Computed values

ordered W₀.₅Mo₀.₅ (Pmm2) (uniaxially strained by -2.4% along [010]) was studied in PBEsol, where its longest W–neighbour distance in the first coordination sphere equals 2.748 Å and its average transverse strain equals 0.793 %.
In₄Ga₂PAs₅ (C2) was studied in PBEsol, where its shortest As–X distance (X in the first shell) equals 2.484 Å and its longest As–neighbour distance in the first coordination sphere equals 2.623 Å.
CsRbFe₄As₄ (Cmmm) (-2.4% (100) biaxial strain) was studied in PBEsol, where its computed bandgap equals 0.00 eV.
Within PBE, Sc₂GaN₃ (P-3m1) is found to have a ρ of 5.124 g/cc, a mean distance to the closest neighbouring atom of 2.206 Å, a cell length a of 3.156 Å, a c-axis lattice parameter of 7.575 Å and an average Ga-site bond length (6 nearest neighbors) of 2.181 Å.
RePt₃S₆Se₂ (P2/m) was studied in PBE+D3(BJ), where its total magnetic moment per atom equals 0.14 μB/atom.
Within PET-OMat-S (machine-learned potential), In2AuSb3 (Cm) (P1 order) is found to have a formation energy per atom of -0.01 eV atom⁻¹.
In the lab, unstrained SiO2 (C2221) shows a volume of 15.08 Å³/atom (diffraction). Within AM05, orthorhombic tridymite (SiO2) (C2221) (+1.6% uniaxial strain along [100]) is found to have a volume per atom of 14.2 Å³/atom.
Mg3SSeTe (P3m1) was studied in WC, where its harmonic mean of the directional hole effective masses equals 0.460 m₀.
InGa₂PBi₂ (P3m1) was studied in SCAN, where its computed bandgap equals 0.00 eV.
TiTaGeSi₃ (C2) (-1.2% (100) biaxial strain) was studied in PET-OMAD-S (machine-learned potential), where its energy difference ΔE with respect to the unstrained lattice equals 4.749 meV per atom and its ⟨σ∥⟩ (tension positive) equals -4.411 GPa.
Experimentally, unstrained AlSb (F-43m) has a volume of 28.86 Å³/atom (diffraction). AlSb (F-43m) (+3% (110) biaxial strain) was studied in PBE, where its volume per atom equals 31.5 Å³/atom.
InGaAlP3 (P3m1) (-2.25% uniaxial strain along [1-100]) was studied in PET-OMAD-S (machine-learned potential), where its volume per atom equals 21.7 Å³/atom.